{"formula": "NiAg8", "sg": "I4/mmm", "xc": "AM05", "volume [A^3/atom]": 15.9}
{"formula": "tetragonal HfZr₂MoN₄", "sg": "No. 139", "xc": "DFT (r2SCAN)", "volume [A^3/atom]": 11.5}
{"formula": "rhombohedral GaBAs₂", "sg": "No. 160", "xc": "mBEEF", "volume [A^3/atom]": 18.0}
{"formula": "triclinic SbI₃Br₂Cl₆", "sg": "No. 2", "case": "pressure: 1.5 GPa", "xc": "rVV10", "volume [A^3/atom]": 29.6}
{"formula": "tetragonal HfNb₃", "sg": "No. 123", "xc": "DFT-PBEsol", "volume [A^3/atom]": 18.3}
{"formula": "stannite Ag₂ZnSnS₄", "xc": "optB86b-vdW", "volume [A^3/atom]": 22.9}
{"formula": "monoclinic Rb₂KInBr₄", "sg": "No. 10", "case": "uniaxial strain ε = +2% along [001]", "xc": "PET-OMAD-S (machine-learned potential)", "volume [A^3/atom]": 37.5}
{"formula": "NaCl-type HgSe", "xc": "vdW-DF-cx", "volume [A^3/atom]": 23.7, "lab value": "HgSe (F-43m): volume 27.98 Å³/atom (diffraction)"}
{"formula": "rhombohedral WZrC₂", "sg": "No. 166", "xc": "r²SCAN+SOC", "volume [A^3/atom]": 11.5}
{"formula": "orthorhombic SiSSe", "sg": "No. 65", "case": "pressure: 2 GPa", "xc": "optPBE-vdW", "volume [A^3/atom]": 23.5}
{"formula": "rhombohedral Zr₂GaC", "sg": "No. 166", "xc": "PET-MAD-S 1.6 (machine-learned potential)", "volume [A^3/atom]": 17.0}
{"formula": "tetragonal AuCu₄", "sg": "No. 87", "xc": "WC", "volume [A^3/atom]": 12.6}
{"formula": "tetragonal Hf₂CN", "sg": "No. 129", "xc": "hybrid DFT (HSE06)", "volume [A^3/atom]": 12.0}
{"formula": "cubic TaNbCo₆", "sg": "No. 225", "case": "(110) biaxial strain, ε = +2%", "xc": "DFT (r2SCAN)", "volume [A^3/atom]": 12.0}
{"formula": "orthorhombic SrSn₄S₅", "sg": "No. 71", "xc": "DFT-PBEsol", "volume [A^3/atom]": 24.4}
{"formula": "VSe", "sg": "P63/mmc", "xc": "DFT (LDA)", "remark": "not the ground state", "volume [A^3/atom]": 16.1, "lab value": "volume 16.59 Å³/atom (diffraction)"}
{"formula": "tetragonal InAlSb₂", "sg": "No. 115", "case": "pressure: 2 GPa", "xc": "SevenNet-l3i5 (machine-learned potential)", "volume [A^3/atom]": 31.8}
{"formula": "tetragonal ScBiSe", "sg": "No. 139", "xc": "hybrid DFT (HSE06)", "volume [A^3/atom]": 24.7}
{"formula": "Pb4S2SeTe", "sg": "I-4m2", "xc": "DFT (LDA)", "volume [A^3/atom]": 27.1}
{"formula": "Ni6AlSi", "sg": "P4/mmm", "xc": "DFT-PBEsol", "volume [A^3/atom]": 10.6}
{"formula": "rhombohedral PdAl", "sg": "No. 166", "xc": "DFT-PBEsol", "volume [A^3/atom]": 14.1}
{"formula": "tetragonal Au₆TaNbS₈", "sg": "No. 115", "xc": "DFT (r2SCAN)", "volume [A^3/atom]": 26.0}
{"formula": "B4N2PAs", "sg": "R3m", "xc": "hybrid DFT (HSE06)", "volume [A^3/atom]": 9.1}
{"formula": "CaReF6", "sg": "R-3", "xc": "HSEsol", "volume [A^3/atom]": 17.9}
{"formula": "tetragonal Sc₃S₄", "sg": "No. 139", "case": "(100) biaxial strain, ε = -0.8%", "xc": "BEEF-vdW", "volume [A^3/atom]": 19.7}
{"formula": "tetragonal Ni₃Ga₂Al", "sg": "No. 123", "xc": "optB86b-vdW", "volume [A^3/atom]": 12.0}
{"formula": "cubic MgY₂Al", "sg": "No. 225", "xc": "WC", "volume [A^3/atom]": 24.2}
{"formula": "hexagonal PtAl₃", "sg": "No. 194", "xc": "DFT (LDA)", "volume [A^3/atom]": 15.5}
{"formula": "rhombohedral RbAuF₆", "sg": "No. 166", "xc": "CAM-B3LYP", "volume [A^3/atom]": 16.9}
{"formula": "trigonal RbKPdC₂", "sg": "No. 156", "xc": "MACE-MPA-0 (machine-learned potential)", "volume [A^3/atom]": 25.1}
{"formula": "Ni3ZnC", "sg": "Pm-3m", "xc": "PET-OMat-S (machine-learned potential)", "volume [A^3/atom]": 10.6}
{"formula": "In4Ni4Bi3Sb", "sg": "P-43m", "xc": "DFT-PBEsol", "volume [A^3/atom]": 20.9}